Computed values

According to SevenNet-l3i5 (machine-learned potential), monoclinic Nb₂WCN₂ (space group Pm) has a B_0 of 273 GPa.
At the GW (G0W0 from PBE) level, Ca2AsCl (space group P3m1) (+3% biaxial strain in the (0001) plane) shows a calculated band-gap energy of 2.72 eV.
At the PBE level, L12 Pt₃Ga shows a V/N of 15.3 A^3/atom. When Pt3Ga (P4/mbm) is measured, the volume is 14.76 Å³/atom (diffraction).
According to PET-MAD-S 1.6 (machine-learned potential), orthorhombic Hg₄Se₃Te (space group Pmm2) (remark: without LO-TO splitting) has a maximum zone-center phonon frequency (no LO-TO splitting) of 165 cm⁻¹.
According to PBEsol, LiCrTiO4 (space group Imma) (+0.8% biaxial strain in the (010) plane) has a maximum first-shell bond length around chromium of 1.990 Å and an out-of-plane strain normal to (010) of -0.466 %.
At the MACE-MPA-0 (machine-learned potential) level, tetragonal Ba₃Hf₂TiO₉ (space group P4/mmm) shows an enthalpy of formation of -3.42 eV atom⁻¹.
At the PBEsol level, LuF3 (space group P-3m1) (at 4 GPa) (remark: doubtful) shows a V/N of 12.7 A^3/atom.
According to PBE, zinc-blende GaN (+0.75% axial strain in the [111] direction) has a strain-induced change in total energy of 0.670 meV per atom and a stress along the uniaxial loading direction (positive for tension) of 2.531 GPa.
At the LDA level, BaSnO2 (space group Cmc21) shows a V/N of 18.1 A^3/atom.
At the PBE level, tetragonal CsBrF (space group I4/mmm) shows an average electron effective mass of 1.50 m_0.
According to PBEsol, monoclinic Fe₂PtNi₂ (space group Cm) (under biaxial strain of +3% in the (001) plane, other dimensions fixed) (remark: doubtful) has a strain-induced change in total energy of 30.55 meV per atom.
At the optB86b-vdW level, rhombohedral MoSeTe (space group R3m) ((0001) biaxial strain, ε = +1.2%) shows a V/N of 23.1 A^3/atom.
At the SCAN level, orthorhombic SnGeSe₂ (space group Pmc2₁) (remark: doubtful) shows an average electron effective mass of 0.26 m_0.
At the RPBE level, trigonal Cd₃MgS₂Se₂ (space group P3m1) shows a B_0 of 47 GPa.
According to PBEsol, SrSnBi2 (space group I4/mmm) has an a of 4.832 Å, a c lattice constant of 20.70 Å, a ρ of 8.579 g/cc, a mean distance to the closest neighbouring atom of 3.419 Å, a shortest Bi–X distance (X in the first shell) of 3.417 Å and a maximum first-shell bond length around bismuth of 3.620 Å.
According to PBEsol, W2Si3C5 (space group R3m) has an enthalpy of formation of 0.12 eV atom⁻¹.
According to PBE+D3(BJ), orthorhombic Mo₃ReS₈ (space group Pmm2) ((010) biaxial strain, ε = -4.5%) has a maximum first-shell bond length around molybdenum of 2.405 Å and an out-of-plane strain normal to (010) of 1.969 %.
According to r²SCAN, LaPt5 (space group P6/mmm) (-1.6% uniaxial strain along [1-100]) has an a of 5.367 Å, a c lattice constant of 4.420 Å, a ρ of 16.59 g/cc, a mean distance to the closest neighbouring atom of 2.753 Å, a shortest Pt–X distance (X in the first shell) of 2.683 Å and a maximum first-shell bond length around platinum of 2.732 Å. Experimentally, unstrained LaPt5 (P6/mmm) has a = 5.393, c = 4.381 Å (polycrystal, X-ray diffraction).
According to PBEsol, Li2TaNbO6 (space group R-3) has a calculated direct band gap of 2.972 eV.
At the PBE level, monoclinic Cu₂NCl (space group C2) shows a D(E) averaged from about 0.2 eV below to about 0.2 eV above E_F of 0.437 states/eV per atom and a mean carrier speed at the Fermi energy of 3.629 10⁵ m/s.
At the LDA level, orthorhombic InGa₂Al₂P₅ (space group Imm2) ((010) biaxial strain, ε = -1.2%) shows a maximum first-shell bond length around aluminum of 2.354 Å and an out-of-plane strain normal to (010) of 0.809 %.
At the PBE level, orthorhombic PtCoGeSi (space group Pmc2₁) (-1.5% axial strain in the [100] direction) shows an a of 3.424 Å, a b-axis lattice constant of 6.159 Å, a c lattice constant of 5.409 Å, a ρ of 10.33 g/cc, a mean distance to the closest neighbouring atom of 2.332 Å and a shortest Ge–X distance (X in the first shell) of 2.357 Å.
According to rev-vdW-DF2, Al2B4N5P (space group Cm) (+1.6% biaxial strain in the (001) plane) has a calculated band-gap energy of 1.23 eV.
At the PBEsol level, HfVO4 (space group P-4m2) shows a V/N of 9.9 A^3/atom.
According to MACE-MPA-0 (machine-learned potential), cubic V (space group Im-3m) has a VRH shear modulus G of 20.28 GPa, a Young's modulus (Voigt–Reuss–Hill average) of 58.68 GPa, a stiffness matrix element C11 of 270.5 GPa, a stiffness matrix element C12 of 142.4 GPa, a stiffness matrix element C44 of 6.93 GPa and a ν_H of 0.447. Experimentally, it has a shear modulus of 47 GPa (300 K), a Young's modulus of 127 GPa, a C11 of 232.4 GPa (bcc), a C12 of 119 GPa (bcc), a C44 of 43 GPa (single crystal, 300 K) and a Poisson's ratio of 0.365 (bcc).
According to PET-OMAD-S (machine-learned potential), trigonal HfMo₃N₄ (space group P-3m1) has a V/N of 10.2 A^3/atom.
According to rev-vdW-DF2, rhombohedral SnZnSeTe (space group R3m) has an enthalpy of formation of -0.32 eV atom⁻¹.
At the SevenNet-0 (machine-learned potential) level, hexagonal Ta₂Nb₂TiMoN₆ (space group P-6) shows a min. optical phonon freq. at Γ (imag. as negative) of 72.40 cm⁻¹.
According to PET-MAD-S 1.6 (machine-learned potential), hexagonal TiWAlC (space group P6₃mc) has a ΔE relative to the P-3m1 configuration of -98.41 meV per atom.
According to r²SCAN, InAlPBi (space group Pmm2) has an enthalpy of formation of -0.18 eV atom⁻¹.
At the LDA level, rhombohedral Fe₂Pt₃ (space group R-3m) ((0001) biaxial strain, ε = -0.5%) shows an out-of-plane strain normal to (0001) of 0.482 %.
At the PBEsol level, tetragonal CeAlGe (space group I4₁md) (-3% axial strain in the [100] direction) shows a D(E) averaged from about 0.2 eV below to about 0.2 eV above E_F of 2.118 states/eV per atom, a spin polarisation near the Fermi level of 74.57 %, a largest atomic spin magnetic moment of 0.669 Bohr magnetons, a strain-induced change in total energy of 5.038 meV per atom and a stress along the uniaxial loading direction (positive for tension) of -2.505 GPa.